Calculated properties

## thallium(I) telluride (C2/c)
MS2 results
volume: 32.1 Å³/atom
experiment: volume = 32.68 Å³/atom (293 K, diffraction)

## CrB-type yttrium monosilicide
PBE0 results
lattice constant a: 4.272 Å
lattice constant b: 10.536 Å
lattice constant c: 3.815 Å
experiment: a = 4.25 Å (on the paper's own axes)

## calcite-type cadmium carbonate
BLYP results
formation energy: -1.35 eV/atom
experiment: formation enthalpy = -750.6 kJ/mol

## wurtzite cadmium sulfide (P6₃mc)
HSE06 hybrid DFT results
volume: 25.5 Å³/atom
experiment: volume = 25.12 Å³/atom (diffraction)

## B1 sodium bromide
r2SCAN meta-GGA results
theoretical band gap: 5.02 eV
experiment: band gap = 7.5 eV (NaCl structure)

## bismuth selenoiodide (Pnma)
r2SCAN meta-GGA results
volume: 35.1 Å³/atom
experiment: volume = 32.34 Å³/atom (293 K, diffraction)

## antifluorite potassium telluride
r2SCAN meta-GGA results
volume: 45.6 Å³/atom
experiment: volume = 45.15 Å³/atom (diffraction)

## Mg10Si3O14(OH)4 (Pnn2)
r²SCANh results
theoretical band gap: 7.08 eV

## NiAs-type nickel(II) sulfide
DFT (PBEsol) results
isotropic shear modulus: 23.2 GPa
isotropic Young's modulus: 66.4 GPa
isotropic Poisson's ratio: 0.431
elastic constant C11: 208 GPa
elastic constant C12: 158 GPa
elastic constant C13: 117 GPa

## intermetallic VAu₂ (Cmcm)
PET-OMat (a learned potential that was trained on PBE), at its own relaxed structure and not DFT's results
remark: in space group I4/mmm
formation energy: -0.02 eV/atom

## Eu₃Sb₄S₉ (Pnma)
r²SCAN0 results
theoretical least direct gap: 1.76 eV

## M-type hexaferrite BaFe₁₂O₁₉
rVV10 results
volume: 10.0 Å³/atom
experiment: volume = 10.75 Å³/atom (diffraction)